Computed values

Compound & Symmetry & System & Functional & Remark & Result & observed \\
\hline
orthorhombic ordered Sn$_{0.5}$Ge$_{0.5}$ & Pmna & uniaxially strained by +2% along [010], zero transverse strain & BLYP & - & mean density of states in a window of roughly ±0.2 eV centred on E$_F$ 0.104 states/eV per atom & - \\
SrPdRhGe$_2$ & I$\bar{4}$m2 & lattice fixed to that of CaPdRhGe$_2$ & PBEsol & - & mean density of states in a window of roughly ±0.2 eV centred on E$_F$ 0.626 states/eV per atom; unscreened plasma energy averaged over polarisation directions 4.136 eV; unscreened plasma energy in the basal plane 3.987 eV; free-carrier plasma energy in the c direction 4.420 eV; (ρλ)_avg over directions 13.33 10⁻¹⁶ Ω m²; basal-plane resistivity scaling figure of merit (ρ$_{0λ}$) 12.47 10⁻¹⁶ Ω m² & - \\
hexagonal B$_2$Hf & - & - & rMS-RPBEl & - & cell volume per atom 10 A^3/atom & volume = 9.90 Å³/atom (diffraction) \\
orthorhombic In$_3$Pd$_3$Pt$_3$ScZr$_2$ & Imm2 & - & r2SCAN & - & mean density of states in a window of roughly ±0.4 eV centred on E$_F$ 0.517 states/eV per atom; frequency of the highest optical mode at Γ in the computed cell 214.8 cm-1 & - \\
BiSbOS2 & P4/nmm & - & SevenNet-l3i5+D3(BJ) (machine-learned potential) & without LO-TO splitting & highest phonon wavenumber at q = 0 (without LO–TO splitting) 502 cm-1 & - \\
rhombohedral I$_6$LaNa$_2$Tl & R3 & - & PBEsol & - & elastic stiffness coefficient c$_{13}$ 11.11 GPa; elastic stiffness coefficient c$_{33}$ 17.93 GPa; elastic stiffness coefficient c$_{44}$ 5.16 GPa; isotropic Poisson ratio (VRH) 0.370; polycrystalline longitudinal elastic wave velocity v$_l$ 2.001 km/s; isotropic aggregate V$_S$ 0.908 km/s & - \\
tetragonal Ge$_4$Ir$_3$Pt & P4/mmm & - & r2SCAN & - & mean density of states in a window of roughly ±0.2 eV centred on E$_F$ 0.615 states/eV per atom & - \\
hexagonal Cu$_2$Hf & P6/mmm & (0001) biaxial strain, ε = +0.75% & PET-OMat-S (machine-learned potential) & without LO-TO splitting & highest phonon wavenumber at q = 0 (without LO–TO splitting) 224 cm-1 & - \\
wurtzite BeTe & - & (0001) biaxial strain, ε = +2.4% & r2SCAN & - & calculated energy band gap 2.6 eV & unstrained BeTe (F-43m): band gap = 2.8 eV (indirect) \\
cubic BiC$_2$InY$_6$ & Fm-3m & - & HSE06 & - & bulk modulus B$_0$ 83 GPa & - \\
orthorhombic ordered Hf$_{0.5}$Zr$_{0.5}$B$_2$ & Pmmm & (1,1) superlattice & LDA & - & mean density of states in a window of roughly ±0.4 eV centred on E$_F$ 0.099 states/eV per atom & - \\
tetragonal CuGaPt$_2$ & P4/mmm & - & HSE12s & - & mean density of states in a window of roughly ±0.2 eV centred on E$_F$ 0.183 states/eV per atom; average electron speed at the Fermi level 6.395 10⁵ m/s & - \\